Simulation summary

According to WC, CsK$_{3}$Cl$_{4}$ (Pm-3m) (+1.6% biaxial strain in the (001) plane, other dimensions held) has a calculated direct band gap of 4.524 eV.

According to GW (G₀W₀@LDA), Cs2PtC2 (P-3m1) has a calculated direct band gap of 1.928 eV.

According to HSE06@PBE, Cs$_{2}$CdSnBr$_{2}$Cl$_{4}$ (I4/mmm) has a calculated direct band gap of 3.122 eV.

According to HSE06@PBE, LuAP (LuAlO$_{3}$) (C2/m) (on the lattice of InAlO3) has a calculated direct band gap of 6.223 eV.

According to GW (G₀W₀@PBE), rhombohedral molybdenum disulfide (-1.5% biaxial strain in the (0001) plane) has a calculated direct band gap of 2.510 eV.

At the GW (G₀W₀@PBEsol) level, HfZr3O8 (P-4m2) (+6.75% shear strain between [001] and [110]) shows a calculated direct band gap of 5.878 eV.

At the PBE0 level, ScGaN$_{2}$ (R-3m) shows a calculated direct band gap of 3.171 eV.

According to revTPSS, Al$_{7}$P$_{3}$As$_{2}$Sb$_{2}$ (R3m) has a calculated direct band gap of 0.920 eV.

According to PW91, KLaTi$_{2}$O$_{6}$ (Amm2) (+1% biaxial strain in the (001) plane, other dimensions held) has a calculated direct band gap of 2.470 eV.

According to HSE06@PBE, Ga2Al2GeO8 (Cm) has a calculated direct band gap of 4.878 eV.

According to HSE06@PBE, In$_{3}$GaSe$_{3}$S (P3m1) (+1.5% biaxial strain in the (0001) plane) has a calculated direct band gap of 0.820 eV.

At the B3LYP level, SnSi3 (Fmm2) shows a calculated direct band gap of 1.446 eV.

According to HSEsol, Ag5PS4Cl2 (Amm2) has a calculated direct band gap of 2.824 eV.

At the PBE level, Mg$_{4}$GeSiO$_{8}$ (P3m1) (+1.5% biaxial strain in the (0001) plane) shows a calculated direct band gap of 3.722 eV.

In experiments on unstrained WMoSe4 (alloy, P63/mmc), the smallest direct gap is 1.6 eV (80 K, reflectance). According to PBE0@PBE, WMoSe$_{4}$ (P-6m2) (+1.2% shear strain between [1-100] and [11-20]) has a calculated direct band gap of 2.646 eV.

At the PW91 level, Zn$_{2}$SSe (R3m) (+2.4% uniaxial strain along [0001]) shows a calculated direct band gap of 1.207 eV.

According to HSE06@PBE, Mg$_{6}$CdZnO$_{8}$ (P2/m) (+1% biaxial strain in the (010) plane) has a calculated direct band gap of 4.317 eV.

At the LDA level, Sc$_{2}$GaAl$_{2}$Sb$_{5}$ (Imm2) shows a calculated direct band gap of 0.721 eV.

In experiments on YVO4 (I41/amd) at ambient pressure, the band gap is 3.5 eV (host of activated phosphor). According to LDA, yttrium orthovanadate (YVO$_{4}$) (Cmmm) (at 7.5 GPa) has a calculated direct band gap of 0.849 eV.

According to PBE0@PBE, MgSbSe$_{3}$ (R-3) has a calculated direct band gap of 2.523 eV.

At the HSE06 level, SnSi$_{3}$O$_{8}$ (Immm) (+1.5% biaxial strain in the (010) plane) shows a calculated direct band gap of 5.175 eV.

As measured, Ga4PAs3 (alloy, F-43m) has a band gap of 1.72 eV (film, photoluminescence). According to HSE06@PBE, Ga$_{4}$PAs$_{3}$ (P3m1) (at 1.5 GPa) has a calculated direct band gap of 1.334 eV.

According to LDA, WMoTe4 (Cm) (at 4 GPa) has a calculated direct band gap of 0.891 eV.

Measurements on unstrained GaS (hexagonal, P63/mmc) find a smallest direct gap of 3.05 eV. At the PBE+D3(BJ) level, gallium(II) sulfide (GaS) (P6$_{3}$mc) (on the lattice of GaSe) shows a calculated direct band gap of 0.861 eV.